DFT results

hexagonal WC (P-6m2) by DFT (PBE) => resistivity times mean free path, ρλ (along c) 29.63 10⁻¹⁶ Ω m²
KLiS (P4/nmm) by PET-OMAD-S (machine-learned potential) => bulk modulus 29 GPa
AgIn (P-6m2) by DFT (PBEsol) => density of states within about 0.2 eV of the Fermi level 0.268 states/eV per atom, mean Fermi velocity 11.63 10⁵ m/s, Drude plasma energy (mean over directions) 7.479 eV, Drude plasma energy (in the basal plane) 7.518 eV, Drude plasma energy (along c) 7.402 eV, resistivity times mean free path, ρλ (mean over directions) 11.34 10⁻¹⁶ Ω m²
Hf2RuC (P63/mmc), on the lattice of Ti2RuC by AM05 => density of states within about 0.2 eV of the Fermi level 0.489 states/eV per atom
InGaAlP3 (P3m1) by PET-OMAD-S (machine-learned potential) => volume 21.9 Å³ per atom
ε-HfH2, -0.8% isotropic strain within the (001) plane by DFT (PBEsol) => strain normal to the (001) plane 1.094 %
PbHgO2 (R-3m) by DFT (PBEsol) => elastic constant C33 191.6 GPa, elastic constant C44 4.02 GPa, Poisson's ratio (Hill average) 0.416
ordered LiI0.25Br0.75 (Pm-3m) by DFT (PBEsol) => mean electron effective mass 0.34 electron masses
BaAu2 (P6/mmm), -0.5% isotropic strain within the (10-10) plane by MACE-MPA-0 (machine-learned potential) => volume 29.4 Å³ per atom [experiment: unstrained BaAu2 (P6/mmm): volume 27.44 Å³/atom (diffraction)]
half-Heusler ScNiSb (F-43m), uniaxially strained by -1.2% along [001] by DFT (PBEsol) => lowest optical phonon at the zone centre (negative if imaginary) 205.5 cm⁻¹, mean lattice thermal conductivity at 300 K 15.49 W/(m K), lattice thermal conductivity across the c axis at 300 K 15.27 W/(m K), lattice thermal conductivity along the c axis at 300 K 15.94 W/(m K), mean lattice thermal conductivity at 300 K with a single isotope of each element 16.00 W/(m K) [experiment: unstrained ScNiSb (F-43m): thermal conductivity 8.1 W/(m K) (295 K, measured total)]
CaCuS2 (P4/mmm) by DFT (PBEsol) => density 3.617 g/cm³, mean distance to the nearest neighbour 2.440 Å, lattice constant a 4.549 Å, lattice constant c 3.722 Å, mean distance from the S site to its 2 nearest neighbours 2.274 Å
L12 Pt3Cu by DFT (r2SCAN) => electron-phonon coupling constant λ 0.342, electrons' mean free path at 300 K 10.53 nm
cubic GaP by DFT-LDA => volume 19.9 Å³ per atom [experiment: volume 20.24 Å³/atom (diffraction)]
hcp Re (P63/mmc) by PET-OMAD-S (machine-learned potential) => bulk modulus 331 GPa [experiment: bulk modulus 372 GPa (298 K, isothermal)]
chalcopyrite AgInSe2 by PET-OMAD-S (machine-learned potential) => formation energy -0.37 eV per atom [experiment: formation enthalpy -241.8 kJ/mol]
LiNbO2 (P63/mmc), P = 16 GPa by DFT (PBEsol) => lowest optical phonon at the zone centre (negative if imaginary) 94.67 cm⁻¹, mean lattice thermal conductivity at 300 K 49.68 W/(m K), lattice thermal conductivity across the c axis at 300 K 68.19 W/(m K), lattice thermal conductivity along the c axis at 300 K 12.65 W/(m K), mean lattice thermal conductivity at 300 K with a single isotope of each element 50.58 W/(m K)
BaAlSiH (P3m1), -1.6% uniaxial strain along [0001] by revPBE+D3(BJ) => volume 19.9 Å³ per atom
WMoCSi (P3m1) by DFT (PBEsol) => volume 12.3 Å³ per atom
Ag2Ga3 (P-3m1) by DFT-LDA (remark: doubtful: it includes the strain energy of another functional's geometry) => formation energy 0.03 eV per atom
ordered NaI0.5Cl0.5 (P4/mmm) by DFT (PBEsol) => elastic Debye temperature 204.0 K
cotunnite-type BaBr2 by DFT (PBEsol) => shear modulus (Hill average) 10.48 GPa, Young's modulus (Hill average) 27.98 GPa, Poisson's ratio (Hill average) 0.334, longitudinal speed of sound in a polycrystal 2.904 km/s, transverse speed of sound in a polycrystal 1.449 km/s
CaGa (Cmcm), in the CaSi lattice by DFT (PBE) => density of states within about 0.2 eV of the Fermi level 0.694 states/eV per atom, mean Fermi velocity 3.986 10⁵ m/s
hexagonal Na3P by PBE+D3 => volume 22.5 Å³ per atom [experiment: volume 23.32 Å³/atom (165 K, diffraction)]
Hf2TiC3 (P-3m1) by DFT (r2SCAN) (remark: without LO-TO splitting) => highest zone-center phonon frequency 690 cm⁻¹